First-principles data

| Formula | Symmetry | System | experiment | Functional | Theoretical bandgap [eV] |
|---|---|---|---|---|---|
| Mg<sub>4</sub>SiGe | #123 | - | - | LDA | 0.15 |
| (010)-oriented Zr<sub>2</sub>NiP surface | #11 | 3.6 Å thin film | - | LDA | 0.00 |
| SnWO<sub>5</sub> | #26 | - | - | AM05 | 0.55 |
| Cu<sub>4</sub>I<sub>3</sub>Br | #215 | - | - | PBEsol+U | 1.71 |
| VW | #65 | - | - | PBEsol | 0.00 |
| (010)-oriented Na<sub>2</sub>Zn<sub>2</sub>S<sub>3</sub> surface | #14 | 3.5 Å thin film | bulk Na2Zn2S3 (C2/c): band gap 3.6 eV (powder, diffuse reflectance) | PBE | 2.57 |
| W<sub>2</sub>TeSe<sub>3</sub> | #156 | - | - | optB86b-vdW | 0.84 |
| ZrSnSSe<sub>3</sub> | #8 | 2D sheet, thickness of 2 layers | - | HSE06@PBE | 1.42 |
| Li<sub>5</sub>PCl<sub>2</sub> | #10 | - | - | HSE06@PBE | 2.39 |
| YLuO<sub>3</sub> | #161 | - | - | r2SCAN | 5.12 |
| Sr2HfZrN4 | C2/m | (010) surface, 6.7 Å film | - | PBEsol | 1.00 |
| InGa<sub>5</sub>P<sub>3</sub>As<sub>3</sub> | #6 | - | - | PBE+SOC | 0.90 |
| orthorhombic ZnGeN2 | Pna21 | (100) surface, 5.5 Å film | bulk ZnGeN2 (Pna21): band gap 3.4 eV (direct) | PBE | 1.43 |
| Pt<sub>2</sub>Se<sub>3</sub>Te | - | 2D sheet | - | SCAN | 0.18 |
| MgSiAs<sub>2</sub> | #33 | - | MgSiAs2 (I-42d): band gap 1.83 eV | HSE06@PBE | 2.02 |
| Sr<sub>2</sub>ZrTiO<sub>6</sub> | #225 | - | - | r2SCAN | 2.96 |